Computed values

- PuAu2Si2 (I4/mmm): r2SCAN density of states at the Fermi energy including spin-orbit interaction 0.66 per eV per atom
- V5Si3 (I4/mcm): r2SCAN unscreened free-carrier plasma energy ħω_p 3.15 eV, lowest unscreened intraband plasma energy over electric-field directions 3.09 eV, lowest plasmon energy ħω_pl 20.61 eV, solar absorptivity of the opaque material 42 %, fraction of daylight transmitted by a 10-nm-thick film 23 %, hyperbolic spectral bandwidth Δ(ħω) 0.00 eV; vs experimental value: plasma energy = 2.9 eV (Drude fit to optical constants)
- K2Na2Eu4Nb2O13 (C2/c): r2SCAN m*_DOS (electrons) 14 m0, NC (300 K) 1.4e+21 cm⁻³, E(next same-spin CB) − E(lowest CB) 0.00 eV, energy separation to the opposite-spin conduction band minimum 3.34 eV, hole effective mass 36 m0, mdh* 9.9 m0
- RbKV2O6 (C2/c): r2SCAN average electron effective mass 5.60 m0
- MnH10As4O16 (P-1): r2SCAN+U+rVV10 mean Mn Bader volume 9.8 Å^3, mean H Bader volume 1.5 Å^3, mean As Bader volume 7.9 Å^3, mean O Bader volume 16.9 Å^3
- LiAuThTe3 (Cmcm): r2SCAN+rVV10 calculated minimum vertical gap between the valence and conduction bands 0.80 eV, calculated band gap including spin-orbit coupling 0.71 eV
- MgCoNiGa (F-43m): r2SCAN density of electronic states at εF 0.29 per eV per atom
- Mg12InGa6 (R-3): r2SCAN spectral reflectance R(λ) at 450 nm 85 %, spectral reflectance R(λ) at 550 nm 85 %, spectral reflectance R(λ) at 633 nm 84 %, spectral reflectance R(λ) at 650 nm 84 %
- Y4AlSbS9 (Aea2): r2SCAN volume 22.0 A^3/atom
- Ba2Ir2Sn2B (C2/m): r2SCAN avg. Im ε_inter for λ from 800 to 2500 nm 20
- K5SbO4Br2 (Amm2): r2SCAN+rVV10 shifted to the HSE06 gap photon energy hν at the 1 per micron onset of direct absorption 4.27 eV, calculated onset energy in excess of the band gap Eg 0.63 eV, photon energy hν at the 10 per micron onset of direct absorption 5.15 eV, direct contribution to the absorption coefficient at 589 nm 0.00 per μm, limiting efficiency of a 0.5-micrometre-thick solar cell based on the direct absorption spectrum 0.1 %
- Tl2PuTa3O12 (R-3m): r2SCAN volume 16.3 A^3/atom
- C15H13Br2MnN3 (P-1): r2SCAN+rVV10 single-crystal elastic constant C11 21.2 GPa, single-crystal elastic constant C12 10.3 GPa, single-crystal elastic constant C13 9.7 GPa, single-crystal elastic constant C22 21.0 GPa, single-crystal elastic constant C23 10.5 GPa, single-crystal elastic constant C33 22.0 GPa
- C11H6F5NO2 (P-1): HSE06 calculated bandgap 3.54 eV
- BaCr2AsO10 (P-1): r2SCAN energy above the ground-state hull 57 meV atom⁻¹, crystal binding energy relative to isolated atoms 4.71 eV atom⁻¹, ρ_calc 3.82 g/cc
- K2HgSn (Cmcm): r2SCAN number of electrons in occupied 3p states per K atom 6.0, band center ε_3p − E_VBM of occupied K states -15.45 eV, number of electrons in occupied 5d states per Hg atom 9.9, band center ε_5d − E_VBM of occupied Hg states -7.47 eV, number of electrons in occupied 5s states per Sn atom 1.7, band center ε_5s − E_VBM of occupied Sn states -6.55 eV